| Compound | Symmetry | Case | Functional | Theoretical minimum vertical band gap [eV] | expt. |
|---|---|---|---|---|---|
| K₂ClBr | R-3m, No. 166 | (11-20) face, 4.4 Å film | DFT (PBE) | 4.215 | - |
| hexagonal CdTe | - | (10-10) face, 15.9 Å film | DFT (PBE) | 1.233 | CdTe (P63mc): band gap 1.47 eV (film, UV-Vis absorption) |
| InGa2P3 | P3m1 | - | HSE06@PBE | 1.824 | - |
| rock salt BaO | Fm-3m, No. 225 | (001) face, 8.4 Å film | r²SCAN+D3(BJ) | 2.537 | bulk BaO (NaCl type, Fm-3m): smallest direct gap 3.98 eV (single crystal, 2 K, direct gap at X point) |
| 3C-SiC | - | (110) face, 9.3 Å film, hydrogen-capped | HSE06@PBE | 2.973 | bulk SiC (3C, F-43m): smallest direct gap 5.8 eV (X5v-X1c critical point transition, assigned with band calculation, reflectivity) |
| MgZn₄S₄Se | R3m, No. 160 | (11-20) face, 5.9 Å film | PBEsol+D3 | 2.906 | - |
| HgZnSSe | R3m, No. 160 | (11-20) face, 12.2 Å film | r2SCAN meta-GGA | 1.310 | - |
| InGaS₃ | R3c, No. 161 | (11-20) face, 12.7 Å film | DFT-LDA | 1.293 | bulk InGaS3 (P61): band gap 2.73 eV (imaging spectroscopic ellipsometry) |